Benchmark for Fe3GaN (Pm-3m)

Lattice constant a: calculated: r²SCAN 3.695 Å; GGA-PBEsol 3.683 Å | expt.: 3.797 Å (powder, X-ray diffraction)